First-principles data

Formula  Space group  System  Method  Volume per atom [Å³ per atom]  observed
SSe<sub>3</sub>Sn<sub>3</sub>Te<sub>2</sub>  P3m1, no. 156  -  rev-vdW-DF2  27.5  -
Ag<sub>3</sub>Pt  Pm-3m, no. 221  -  DFT (r2SCAN)  16.7  -
CuMg<sub>4</sub>Pd<sub>3</sub>  Fmmm, no. 69  -  DFT-PBEsol  15.5  -
Np  P4/nmm, no. 129  +1.2% (001) biaxial strain  SevenNet-l3i5 (machine-learned potential)  18.5  unstrained Np (Pnma): volume 19.22 Å³/atom (diffraction)
AlGaK<sub>4</sub>Li<sub>2</sub>P<sub>4</sub>  I222, no. 23  -1.5% (001) biaxial strain  hybrid DFT (HSE06)  22.7  -
CaPb<sub>4</sub>S<sub>5</sub>  I4/m, no. 87  -  PET-OMat-S (machine-learned potential)  26.4  -
FePt<sub>5</sub>  Cmmm, no. 65  AFM, alternating (001) planes  DFT-PBEsol  14.5  -
Ag<sub>2</sub>CoCu<sub>6</sub>Ni<sub>6</sub>  Fmm2, no. 42  at 4 gigapascals  PET-OMat-S (machine-learned potential)  11.8  -